Simulation summary

We ran WC on InHfTaC [P-3m1, no. 164] (on the lattice of TaNbInC) and found that its density of states within about 0.2 eV of the Fermi energy is 0.289 states/eV per atom.

When Zn3Ca2O5 [R3m, no. 160] is calculated with rVV10 (remark: doubtful: it includes the strain energy of another functional's geometry), the formation energy from the elements is -2.08 eV/atom.

We ran HSE06+D3(BJ) on Zr3SeTe5 [P3m1] (+1.6% biaxial strain in the (0001) plane, other dimensions held) and found that its density of states within about 0.2 eV of the Fermi energy is 0.165 states/eV per atom, its ΔE vs. the undeformed cell is 4.705 meV/atom and its average in-plane stress (tensile positive) is 1.704 GPa.

We ran BEEF-vdW on ordered Sc0.5Ga0.25Al0.25N [I-4, no. 82] (+2.4% biaxial strain in the (001) plane, other dimensions held) and found that its theoretical band-gap energy is 2.88 eV.

We ran r2SCAN meta-GGA on Na2H2Cl3F [Pm, no. 6] and found that its theoretical density is 1.901 g/cm^3, its avg. NN distance rNN is 1.724 Å, its unit-cell parameter a is 5.570 Å, its unit-cell edge length b is 4.065 Å, its lattice constant c is 6.697 Å and its interaxial angle β in the conventional cell is 93.24 °.

When Cu2SiS3 [Cmc21, no. 36] (-3% biaxial strain in the (001) plane, other dimensions held) is calculated with PBEsol+D3(BJ), the theoretical Eg (direct) is 1.459 eV. Measurements on unstrained Cu2SiS3 (Cc) find a band gap of 2.56 eV (powder).

When ZnSiSe3 [R-3, no. 148] is calculated with HSE06 hybrid DFT, the theoretical band-gap energy is 1.68 eV.

When K2NiF4-type calcium orthosilicate [I4/mmm, no. 139] (+2.4% uniaxial strain along [110]) is calculated with rigid-ion Morse (force field), the ΔE vs. the undeformed cell is 4.629 meV/atom and the axial stress under uniaxial loading (tensile positive) is 5.392 GPa.

When Cu2NiSr [R-3m, no. 166] is calculated with SevenNet-0 (machine-learned potential), the formation energy from the elements is -0.08 eV/atom.

We ran r2SCAN meta-GGA on 9R-barium ruthenium trioxide (-1.6% uniaxial strain along [0001]) and found that its mean lateral strain ε_lat is 0.442 %.

When trigonal barium silicide (+3.6% shear strain between [0001] and [1-100]) is calculated with HSE06 hybrid DFT (remark: without LO-TO splitting), the top zone-centre optical mode is 419 cm-1. Experimentally, BaSi2 (orthorhombic, Pnma) has a highest zone-centre phonon of 486 cm⁻¹ (film, Raman microscopy).

We ran DFT (PBEsol) on ditantalum pentoxide [Pmmn, no. 59] (+4.5% biaxial strain in the (001) plane) and found that its average volume per atom is 14.9 Å^3/atom. In experiments on unstrained Ta2O5 (Pmmm), the volume is 12.73 Å³/atom (diffraction).

When AlTa4C2As [P-6m2, no. 187] is calculated with SCAN, the density of states within about 0.2 eV of the Fermi energy is 0.322 states/eV per atom.

We ran PET-OMat-S (machine-learned potential) on SrCa2As2 [P-3m1] (remark: without LO-TO splitting) and found that its top zone-centre optical mode is 207 cm-1.

We ran r2SCAN meta-GGA on ordered Mg0.25Zn0.75Te [P-43m, no. 215] (+3% biaxial strain in the (110) plane) and found that its theoretical Eg (direct) is 1.508 eV. Experiment gives unstrained Mg0.25Zn0.75Te (alloy, F-43m) a band gap of 2.4 eV (UV-vis-NIR transmittance).

We ran DFT (PBEsol) on BaBO3 [P1, no. 1] (at 1.5 GPa) and found that its lowest zone-center optical phonon frequency (negative if imaginary) is 51.63 cm-1, its average electronic part of the relative permittivity is 3.062 and its long-wavelength index of refraction (isotropic average) is 1.750.

We ran DFT (PBEsol) on Au2PdZn [P4/mmm] and found that its formation energy from the elements is -0.20 eV/atom.

We ran r2SCAN meta-GGA on CuLaMgP2 [P3m1, no. 156] and found that its me* is 0.53 m_e.

When Ta4C3Si [Pmm2, no. 25] (on the lattice of Mo4C3Si) is calculated with HSE06 hybrid DFT, the density of states within about 0.2 eV of the Fermi energy is 0.496 states/eV per atom.

When CrMgPb2O6 [I4/m, no. 87] is calculated with r2SCAN meta-GGA (remark: without LO-TO splitting), the top zone-centre optical mode is 736 cm-1.

When GaSnAgF6 [P312, no. 149] (-2% biaxial strain in the (11-20) plane) is calculated with SevenNet-0 (machine-learned potential), the average volume per atom is 15.8 Å^3/atom.

When Ge5S2Se3 [R-3m] is calculated with BLYP (remark: doubtful: it includes the strain energy of another functional's geometry), the formation energy from the elements is -0.12 eV/atom.

We ran DFT-LDA on Cu5Cd2O7 [R3m, no. 160] and found that its theoretical band-gap energy is 0.00 eV.

When Ca2SbN3 [C2/c, no. 15] is calculated with HSEsol+SOC, the theoretical band-gap energy is 2.55 eV.